r²SCAN predicts that Au2BaB2 in #139 has a calculated Eg of 0.00 eV.
HSE06 predicts that In2Ni in #225 (same cell size and shape as AuIn2) has a calculated Eg of 0.00 eV.
HSE06 gives ReGe in #198 a calculated Eg of 0.00 eV.
HSE06 gives Na2KP in #225 a calculated Eg of 1.71 eV.
When Mn3Si (Fm-3m) is measured, the band gap is 0 eV (a metal, no gap). HSE06 gives Mn3Si in #194 (remark: not the ground state) a calculated Eg of 0.00 eV.
As measured, unstrained AlV2C (MAX phase, P63/mmc) has a band gap of 0 eV (a metal, no gap). HISS gives AlV2C MAX phase in #194 ((10-10)-plane biaxial strain: -1%) a calculated Eg of 0.00 eV.
Measurements on PdCoO2 (R-3m) find a band gap of 0 eV (delafossite, metallic, no gap). HSEsol+SOC predicts that delafossite PdCoO2 in R-3m has a calculated Eg of 0.00 eV.
Measurements on unstrained AlAgSe2 (I-42d) find a band gap of 2.55 eV. r²SCAN gives AlAgSe2 in #156 (uniaxial [1-100] strain of +1.5%) a calculated Eg of 1.48 eV.
HSE06 gives Sn2Cu3 in #12 a calculated Eg of 0.00 eV.
LDA gives Al6GaAs5Sb2 in #160 (remark: doubtful: the gap is so narrow that the bands may be crossed or inverted) a calculated Eg of 0.14 eV.
GGA-PBEsol gives TiNb2C2 in Immm a calculated Eg of 0.00 eV.
Experiment gives LiIO3 (P63) at ambient pressure a band gap of 4.37 eV (298 K). RS-DDH gives LiIO3 in P63 (at 2.5 GPa) a calculated Eg of 5.71 eV.